DFT results

| Crystal | Symmetry | Case | Method | V/N [A^3/atom] | experiment |
|---|---|---|---|---|---|
| Ag3Hg intermetallic | Pm-3m | - | DFT-HSE06 | 18.6 | - |
| Sc3Au2Zn2Sn2 intermetallic | Cm | - | SevenNet-0 (machine-learned potential) | 20.0 | - |
| CTe2 | R-3c | under 1 GPa | PET-OMAD-S+D3(BJ) (machine-learned potential) | 21.9 | - |
| titanium platinum oxide TiPtO4 | P2/m | - | MS-B86bl | 10.9 | - |
| H2TeNF5 | P21 | at 1.5 GPa | rev-vdW-DF2 | 11.3 | H2TeNF5 (P21) at ambient pressure: volume = 12.69 Å³/atom (160 K, diffraction) |
| gahnite (ZnAl2O4) | - | - | DFT-HSE06 | 9.5 | volume = 9.46 Å³/atom (diffraction) |
| Se2S | P21 | under 8 GPa | PET-OMAD-S+D3(BJ) (machine-learned potential) | 18.8 | - |
| aluminum indium nitride Al5InN6 | P2/m | - | DFT-r2SCAN | 9.0 | - |
| 4H-Ag | P63/mmc | - | PET-OMat-S (machine-learned potential) | 17.8 | volume = 18.04 Å³/atom (diffraction) |
| V6PdGa intermetallic | Pm-3 | - | DFT-r2SCAN | 13.6 | - |
| cubic Cs2AgBiBr6 | - | (111) biaxial strain, ε = +3% | DFT-PBEsol | 35.9 | - |
| GaSb4P2As3 | R3m | - | PET-OMat-S (machine-learned potential) | 33.2 | - |
| AlB5N5As | P-6m2 | - | rev-vdW-DF2 | 11.3 | - |
| Cu2PbS2Te | Imm2 | - | DFT-PBEsol | 22.9 | - |
| ordered Sc0.375Ga0.125Al0.5N | Cm | (010) biaxial strain, ε = +1% | DFT-PBEsol | 12.0 | - |
| copper chromium tin oxide CuCr2SnO6 | R3 | - | DFT-r2SCAN | 10.4 | - |